Calculated properties

[DD-r²SCANH] tetragonal cesium lead bromide (I4/mcm): theoretical E_gap = 3.29 eV
[HSE06+D3] rhombohedral MgY2Te4 (R-3m): theoretical E_gap = 1.83 eV
[BEEF-vdW] trigonal Zr6C (P-31m): theoretical E_gap = 0.00 eV
[WC] orthorhombic B2NP (Pmc2_1): theoretical E_gap = 0.94 eV
[PBEsol] monoclinic RbCsPb2As2 (C2/m) (remark: doubtful: it relaxed to a cell whose proportions differ from the given one's by over 8%): theoretical E_gap = 0.00 eV
[HSE06] wolframite-type gallium tantalate: theoretical E_gap = 5.14 eV [measured: band gap = 4.61 eV (powder, diffuse reflectance)]
[r²SCAN+D3(BJ)] tetragonal CaCu2GaGe (I4mm): theoretical E_gap = 0.00 eV
[LDA] cubic K2LiAlH6 (Fm-3m), (001) biaxial strain, ε = +1.6%: theoretical E_gap = 2.06 eV